First-principles data

Compound	Symmetry	System	Method	Result	experiment
ScInSe₂	R3m, #160	bromine-on-selenium substitution (site 2 of 2), sublattice concentration 1/14	DFT (r2SCAN)	substitutional energy -0.10 eV	-
zirconium(IV) selenide	P-6m2, #187	nanosheet, number of layers: 2	HSE06+D3	electron affinity (EA) 5.45 eV	ZrSe2 (P-3m1): electron affinity = 5.02 eV ((001) face, photoemission threshold minus known band gap)
Bi₂Sb₄Se₃Te₆	P1, #1	sulfur-on-selenium substitution (next to 1 Bi and 5 Sb), sublattice concentration 1/6	HSE06+D3(BJ)	calculated maximum gap around the Fermi energy 0.480 eV; calculated highest occupied to lowest unoccupied eigenvalue gap 0.480 eV	-
GeSi₂(101) surface	I4₁/amd, #141	H-terminated 15.2 Å slab	hybrid DFT (HSE06)	film thickness t between the outermost non-hydrogen atom centers 14.19 angstrom; d_min (non-H atoms only) 2.345 angstrom	-